First-principles data

antifluorite Mg2Ge in Fm-3m
functional: DFT-PBEsol
lattice parameter along the a axis: 6.362 Å
calculated density: 3.127 g/cm^3
avg. NN distance r_NN: 2.755 Å
average distance between Ge and its 8 nearest neighbours: 2.755 Å
observed: a = 6.392 Å (fluorite type (C1)), density 3099 kg/m³ (antifluorite)

2H delafossite CuGaO2
functional: DFT-PBEsol
lattice parameter along the a axis: 2.974 Å
c lattice constant: 11.43 Å
calculated density: 6.270 g/cm^3
avg. NN distance r_NN: 1.882 Å
observed: CuGaO2 (R-3m): density 6.034 g/cm³ (X-ray)

Ti2AlN MAX phase, (0001)-plane biaxial strain: -1%
functional: DFT-PBEsol
lattice parameter along the a axis: 2.935 Å
c lattice constant: 13.61 Å
calculated density: 4.471 g/cm^3
avg. NN distance r_NN: 2.243 Å
shortest bond length from N to its first coordination sphere: 2.054 Å
maximum distance from N to its first-shell neighbors: 2.054 Å
observed: unstrained Ti2AlN (H phase, P63/mmc): a = 2.989, c = 13.614 Å (298 K); unstrained Ti2AlN (P63/mmc): density 4.3 g/cm³

2H-LiNbS2 in P63/mmc, -1% uniaxial strain along [0001]
functional: DFT-PBEsol
lattice parameter along the a axis: 3.335 Å
c lattice constant: 12.72 Å
calculated density: 4.442 g/cm^3
avg. NN distance r_NN: 2.487 Å
shortest bond length from Nb to its first coordination sphere: 2.476 Å
maximum distance from Nb to its first-shell neighbors: 2.476 Å
observed: unstrained LiNbS2 (P63/mmc): a = 3.331, c = 12.9 Å

Ga2AlN3 in P3m1, trigonal, (0001)-plane biaxial strain: +1%
functional: DFT-PBEsol
lattice parameter along the a axis: 3.186 Å
c lattice constant: 7.693 Å
calculated density: 5.119 g/cm^3
avg. NN distance r_NN: 1.927 Å
shortest bond length from N to its first coordination sphere: 1.891 Å
maximum distance from N to its first-shell neighbors: 1.963 Å

SiGe in P-3m1
functional: DFT-r2SCAN
lattice parameter along the a axis: 3.907 Å
c lattice constant: 6.460 Å
calculated density: 3.917 g/cm^3
avg. NN distance r_NN: 2.396 Å

NiAs-type SnCu
functional: DFT-r2SCAN
lattice parameter along the a axis: 4.143 Å
c lattice constant: 5.004 Å
calculated density: 8.135 g/cm^3
avg. NN distance r_NN: 2.601 Å
observed: a = 4.198, c = 5.096 Å (NiAs type, 298 K)

Ga2NP in Pmc21
functional: DFT-PBEsol
lattice parameter along the a axis: 3.504 Å
lattice constant b: 6.080 Å
c lattice constant: 5.744 Å
calculated density: 5.005 g/cm^3
avg. NN distance r_NN: 2.067 Å

SrMg2N2 in P-3m1, trigonal, (0001)-plane biaxial strain: +1.6%
functional: DFT-PBEsol
lattice parameter along the a axis: 3.663 Å
c lattice constant: 6.262 Å
calculated density: 3.749 g/cm^3
avg. NN distance r_NN: 2.299 Å
shortest bond length from Mg to its first coordination sphere: 2.189 Å
maximum distance from Mg to its first-shell neighbors: 2.216 Å
observed: unstrained SrMg2N2 (P-3m1): a = 3.622, c = 6.359 Å

NaNCO in R3m, +0.75% biaxial strain in the (0001) plane
functional: DFT-r2SCAN
lattice parameter along the a axis: 3.588 Å
c lattice constant: 15.02 Å
calculated density: 1.934 g/cm^3
avg. NN distance r_NN: 1.505 Å
shortest bond length from N to its first coordination sphere: 1.186 Å
maximum distance from N to its first-shell neighbors: 1.186 Å
observed: unstrained NaNCO (F5_1 type, R3m): density 1.937 g/cm³; unstrained NaNCO (R3m): a = 3.576, c = 15.1 Å

hexagonal ZnTe in P63mc, hexagonal
functional: DFT-PBEsol
lattice parameter along the a axis: 4.281 Å
c lattice constant: 7.045 Å
calculated density: 5.732 g/cm^3
avg. NN distance r_NN: 2.627 Å
observed: a = 4.31, c = 7.09 Å (wurtzite, 298 K); ZnTe (sphalerite, F-43m): density 5.68 g/cm³

B2 AuZn in Pm-3m
functional: DFT-PBEsol
lattice parameter along the a axis: 3.129 Å
calculated density: 14.23 g/cm^3
avg. NN distance r_NN: 2.709 Å
observed: a = 3.15 Å (β' cP2)